* Pt₃Cu₅ (P4mm, No. 99), on the lattice of Ni3Cu5: rev-vdW-DF2 DOS within ~0.2 eV of EF 0.448 states/eV per atom
* W₃Cr₂ (P4/mmm, No. 123): PBEsol ΔEf 0.05 eV per atom
* ordered SrHf₀.₅Zr₀.₅F₆ (C222, No. 21): PBEsol V/N 13.6 Å3/atom
* MgHf₄TiNi₆ (Imm2, No. 44), +1% biaxial strain in the (001) plane, other dimensions held: vdW-DF2 calculated energy band gap 0.00 eV
* In3GaTeSe2S (Cm), Cm order with 50% unlike pairs: r2SCAN+D3(BJ) hole eff. mass (directional harmonic avg.) 0.268 m_e, ΔE vs. Pm order 6.056 meV atom⁻¹
* CaGaF₅ (Immm, No. 71): HLE17 calculated energy band gap 7.34 eV
* Co₃RuAg₆Cu₆ (Pm, No. 6), +0.5% uniaxial strain along [100]: HSE06 DOS within ~0.4 eV of EF 0.290 states/eV per atom, spin polarisation of the electronic states near the Fermi level -18.28 %, largest local magnetic moment (spin contribution) 2.310 μB
* Ti₃Fe₂Pd (P4/mmm, No. 123), +3% biaxial strain in the (001) plane, other dimensions held: MACE-MPA-0 (machine-learned potential) E_strain 23.09 meV atom⁻¹, mean in-plane stress (negative in compression) 8.261 GPa
* Zr₅TeS₃ (Cm, No. 8): PET-MAD-S 1.6 (machine-learned potential) V/N 21.6 Å3/atom
* La₄Ti₃O₁₂ (R3̄, No. 148): DD-RSH-CAM calculated energy band gap 5.55 eV; vs experimental value: band gap = 3.9 eV (powder, diffuse reflectance)
* Sn₂Pb₇Si (Cm, No. 8), at 2 GPa: r²SCAN cell parameter a 24.32 Å, unit cell dimension b 4.658 Å, lattice parameter c 6.609 Å, mass density 7.907 g/cm^3, mean nearest-neighbour (NN) spacing 2.804 Å, smallest first-neighbour distance of lead 2.646 Å
* gamma-MgH2 (Pbcn), -0.8% uniaxial strain along [010]: HSE06 electron effective mass m* 0.51 m_e
* YCoIn₅ (P4/mmm, No. 123), +0.8% uniaxial strain along [001]: r²SCAN 589 nm reflectivity 64.53 %, refractive index at 589 nm 4.071, k at 589 nm 4.493, refractive index at 193 nm 0.807, k at 193 nm 2.281
* CrIrTe (Cmcm, No. 63): optB88-vdW V/N 20.8 Å3/atom
* Cu₆PbWTe₈ (F4̄3m, No. 216): PET-OMAD-S (machine-learned potential) lowest q = 0 optical phonon frequency ν_opt (minus sign if imaginary) 30.28 1/cm
* La₂YBiTe₂ (Imm2, No. 44), -1.2% uniaxial strain along [001]: r²SCAN cell parameter a 4.578 Å, unit cell dimension b 6.470 Å, lattice parameter c 13.51 Å, mass density 6.896 g/cm^3, mean nearest-neighbour (NN) spacing 3.183 Å, smallest first-neighbour distance of tellurium 3.134 Å
* Sn₂GePb (I4̄2d, No. 122), +1.5% uniaxial strain along [001], other dimensions held: TM DOS within ~0.2 eV of EF 0.109 states/eV per atom
* Na2Sb2SeS3 (R-3m): GW (G₀W₀@r2SCAN) (remark: doubtful: the cell's symmetry or starting geometry may have kept it from a lower structure) calculated energy band gap 1.55 eV
* Y₈ON (C2, No. 5), +3% biaxial strain in the (010) plane, other dimensions held: r²SCAN DOS within ~0.2 eV of EF 1.461 states/eV per atom, E_strain 14.64 meV atom⁻¹, mean in-plane stress (negative in compression) 2.506 GPa
* ordered Mg₀.₂Zn₀.₈S₀.₂Se₀.₈ (R3m, No. 160): PBEsol V/N 22.4 Å3/atom
* Mn₂GeCl₆ (C2/m, No. 12), spins 90° spiral: optB86b-vdW+U largest local magnetic moment (spin contribution) 4.641 μB, energy difference ΔE with respect to the FM-initialised solution -0.367 meV per Mn atom
* C₉H₅N (P1̄, No. 2), +3% biaxial strain in the (010) plane: r2SCAN+D3(BJ) (remark: doubtful: the cell may not be fully relaxed) electron effective mass m* 2.10 m_e
* HgZn4Se4Te (R3m): WC calculated energy band gap 0.00 eV
* Hf₅Zn₂Al (I4/mmm, No. 139), on the lattice of Ti5Zn2Al: r²SCAN DOS within ~0.2 eV of EF 0.681 states/eV per atom, Hill-averaged shear modulus GH 77.25 GPa, Young's modulus (Voigt–Reuss–Hill average) 206.6 GPa, elastic stiffness constant C11 281.4 GPa, elastic stiffness constant C12 172.7 GPa, elastic stiffness constant C13 182.4 GPa
* Cu₈Sn (I4/mmm, No. 139): r²SCAN V/N 12.6 Å3/atom
* C12H16CdN2O8 (C2/m): r2SCAN+D3(BJ)-ATM (remark: doubtful) hole eff. mass (directional harmonic avg.) 4.330 m_e
* TaMnSe₅ (P2₁/m, No. 11): HSE06 (remark: not the ground state) DOS within ~0.4 eV of EF 0.173 states/eV per atom, spin polarisation of the electronic states near the Fermi level 63.86 %, largest local magnetic moment (spin contribution) 4.067 μB
* hexagonal ZnSe, -3% uniaxial strain along [11-20]: HSE06 cell parameter a 4.032 Å, lattice parameter c 6.639 Å, mass density 5.242 g/cm^3, mean nearest-neighbour (NN) spacing 2.451 Å, smallest first-neighbour distance of selenium 2.451 Å, distance from selenium to the furthest atom in its first coordination sphere 2.469 Å; vs experimental value: unstrained ZnSe (hexagonal, P63mc): a = 3.996, c = 6.53 Å; unstrained ZnSe (wurtzite, P63mc): density = 5.28 g/cm³
* In₄Ga₂AlP₇ (R3m, No. 160): PBEsol electron effective mass m* 0.09 m_e
* H₈Zn₃P₂O₁₂ (P2₁/c, No. 14): r²SCAN V/N 8.7 Å3/atom; vs experimental value: H8Zn3P2O12 (Pnma): volume = 9.72 Å³/atom (diffraction)
* CsGaTe₂ (Ama2, No. 40): PET-MAD-S 1.6 (machine-learned potential) V/N 46.8 Å3/atom; vs experimental value: CsGaTe2 (C2/c): volume = 38.40 Å³/atom (diffraction)
* AuCuBr₆ (R3̄, No. 148), -2% biaxial strain in the (0001) plane: PBEsol E_strain 1.203 meV atom⁻¹, mean in-plane stress (negative in compression) -0.345 GPa